First-principles data

| compound | space group | case | theory | remark | workfunction [eV] | expt. |
|---|---|---|---|---|---|---|
| MoTaN2 | #164 | (10-10) surface, 7.5 Å thick film | PBEsol | - | 4.47 | - |
| modified-fluorite ruthenium dioxide | - | (1 1 0) surface, 6.8 Å thick film | r2SCAN | - | 4.97 | RuO2 (P42/mnm): work function = 5 eV |
| MoNbS3Se | #8 | freestanding sheet, layer number N = 1 | PBE+D3(BJ) | doubtful | 5.92 | - |
| yttrium phosphide | #225 | (0 0 1) surface, 14.0 Å thick film | LDA | - | 4.34 | - |
| MoZrN2 | #187 | (11-20) surface, 9.0 Å thick film | PBE | - | 3.71 | - |
| nickel(II) telluride | - | thin film exposing the (10-10) face, ca. 14 Å thick, outermost tellurium exchanged for selenium | PBE+D2 | - | 4.99 | - |
| FeSi-type cobalt monogermanide | - | (0 0 1) surface, 9.2 Å thick film | PBEsol | - | 4.56 | - |
| MnP-type IrSi | Pnma | (100) surface, 11.1 Å film | PBE | - | 4.95 | IrSi (Pnma): work function = 5.08 eV (photoemission in UHV) |
| HfSeTe | #10 | freestanding sheet, layer number N = 1 | HSEsol | doubtful: the step to a band edge, which was taken from another method's bands, may not hold here | 4.97 | - |
| C54-titanium disilicide | - | (0 0 1) surface, 8.5 Å thick film | LDA | - | 3.94 | TiSi2 (Fddd): work function = 3.95 eV |
| Au | Fm-3m | (110) surface, 13.0 Å film | PBE | - | 4.97 | work function = 5.2 eV (fcc, single crystal, (110) face) |
| CdSnSbBi | #160 | (11-20) surface, 9.4 Å thick film | PBE+D3(BJ) | doubtful | 4.19 | - |